[GGA-PBE] MgBe₃O₄ (Cm), neutral Va_Be (site 1 of 3), supercell of 32 atoms: average outward movement of the atoms coordinating the defect site = 0.278 Å, largest host-atom relaxation distance = 0.348 Å
[PET-MAD-S 1.6 (machine-learned potential)] TiMoN₂ (P3̄m1), neutral Bᵢ, 36-atom simulation cell, with respect to the elemental phases: defect formation enthalpy ΔHf = 2.5 eV
[GGA-PBE] W5Ge4Si6 (P1), neutral Ge vacancy (site 1 of 4), 30-atom cell, from the pure elements (remark: doubtful: it includes the strain energy of another functional's geometry): defect formation enthalpy ΔHf = 0.9 eV
[SevenNet-l3i5 (machine-learned potential)] LaPb3 (P4/mmm), neutral H interstitial, under +1% of biaxial strain in the (001) plane, 32-atom cell, La-rich (remark: doubtful): defect formation enthalpy ΔHf = 0.2 eV
[GGA-PBE] aluminum nitride, (101̄0) thin film, about 8 Å thick, with indium in place of the outermost aluminum: theoretical band gap = 0.5 eV
[r²SCAN] zirconium nitride (P6₃/mmc), neutral Va_Zr, supercell of 36 atoms: average outward movement of the atoms coordinating the defect site = 0.116 Å, largest host-atom relaxation distance = 0.119 Å
[GGA-PBEsol] KMnO₂ (Pnma): cell parameter a = 12.65 Å, lattice parameter b = 2.854 Å, unit-cell edge length c = 6.213 Å
[GGA-PBEsol] Cd₂SSe (Pmn2₁), (100) slab, slab thickness = 6.3 Å: surface energy = 0.4 J m⁻²
[r²SCAN] SrGaSiH (P3m1), (112̄0) slab, slab thickness = 6.3 Å: height difference between the highest and lowest nuclei in the film = 6.231 Å
[GGA-PBEsol] LiMnVO₄ (Cmcm) (remark: not the ground state; doubtful): theoretical widest band gap in the vicinity of the Fermi level = 0.608 eV
[GGA-PBEsol] W (Im-3m), (111) surface, 6.4 Å film: average distance from each atom to its closest neighbor = 2.618 Å, height difference between the highest and lowest nuclei in the film = 5.056 Å, minimum interatomic distance = 2.528 Å
[r2SCAN+D3(BJ)] 4Hb-TaSe2 (P63/mmc), neutral Ta vacancy (site 1 of 2), 36-atom cell, Se-rich: defect formation enthalpy ΔHf = 1.1 eV
[PW91] InSn (C2/m): average DOS within approximately ±0.2 eV of the Fermi level = 0.470 states/eV per atom, average vF = 13.09 10⁵ m/s
[GGA-PBE] PZT 50/50 (Imm2): crystallographic density Dx = 7.754 g/cm³, average distance from each atom to its closest neighbor = 2.039 Å, cell parameter a = 5.806 Å, lattice parameter b = 8.098 Å, unit-cell edge length c = 5.917 Å, average distance from Zr to its 6 nearest neighbors = 2.127 Å
[GGA-PBEsol] LiPdAl₂ (Fm3̄m), Ag_Li, 1 of 8 replaced (remark: doubtful): ΔE_sub = 0.9 eV
[MACE-MPA-0 (machine-learned potential)] PdNiGe2 (Pmn21): volume = 15 Å³/atom
[HSEsol] B₃As₂Sb (P3m1), (112̄0) slab, slab thickness = 3.5 Å: theoretical direct band gap = 2.193 eV
[DFT-LDA] In₂Al₃P₂As₃ (Cm), neutral Al_As (next to 3 Al and 1 In), supercell of 30 atoms (remark: doubtful: the moment doesn't fit the electron count, so bands are partly filled on this k-mesh): cell spin magnetic moment = 1.045 μB, maximum atom-resolved spin moment = 0.076 μB
[GGA-PBEsol] Na₃OCl (Pm3̄m), Se_Cl, 1 of 8 replaced: ΔE_sub = 2.4 eV
[HSE06@PBE] InGaSSe (R3m), sheet, 1 layer: theoretical direct band gap = 2.794 eV
[DFT-LDA] Cd₂SO (P4/mmm): Voigt–Reuss–Hill shear modulus = 44.04 GPa, E_VRH = 117.3 GPa, Voigt-Reuss-Hill Poisson ratio ν_VRH = 0.332, aggregate compressional wave velocity VP = 4.934 km s⁻¹, vt (polycrystal) = 2.477 km s⁻¹, Debye characteristic temperature from elastic data = 329.7 K
[MACE-MPA-0 (machine-learned potential)] MnReSb₈ (P1): bulk modulus B = 48 GPa
[WC] CoCu₂ (P3̄m1), (0001) slab, slab thickness = 19.0 Å (remark: doubtful: it includes the strain energy of another functional's geometry): surface energy = 1.7 J m⁻²
[GGA-PBEsol] niobium diarsenide (C2/m), (100) slab, slab thickness = 12.2 Å: surface energy = 1.7 J m⁻²
[PET-MAD-S 1.6 (machine-learned potential)] Zn₄SeO₃ (P4̄3m): energy of mixing ΔE_mix (reference states: ZnSe and ZnO, both in space group F4̄3m) = 151.7 meV per atom
[GGA-PBE] Sn3CSi8 (Cm) (remark: doubtful: it includes the strain energy of another functional's geometry): energy of mixing ΔE_mix (reference states: SnSi₂ and CSi₂, both in space group Cm) = 19.64 meV per atom
[DFT-LDA] MnNiP (P6̄2m), Cu_Ni, doped with 11.1% copper: average DOS within approximately ±0.4 eV of the Fermi level = 0.700 states/eV per atom, cell spin magnetic moment = 18.85 μB, maximum atom-resolved spin moment = 2.193 μB
[GGA-PBEsol] Si3N4, (0001) film, about 7 Å thick, with P for the outermost N: electron affinity χ = 4.4 eV
[GGA-PBEsol] HfNi₂Sb (P6₃/mmc), Nb_Hf, doped with 12.5% niobium: average DOS within approximately ±0.4 eV of the Fermi level = 0.572 states/eV per atom
[GGA-PBE] SnSi₄C₅ (P3m1), neutral Sn_C (site 5 of 5), 30-atom simulation cell, with respect to the elemental phases: defect formation enthalpy ΔHf = 6.3 eV
[PW91] NaMnSb (P4/nmm): maximum atom-resolved spin moment = 3.927 μB; vs expt.: ordered moment 4.08 μB (for Mn, at 24 K, by neutron diffraction)
[DFT-LDA] Zn5S4Te (I-4m2), (100) surface, 5.9 Å film: electron affinity χ = 3.8 eV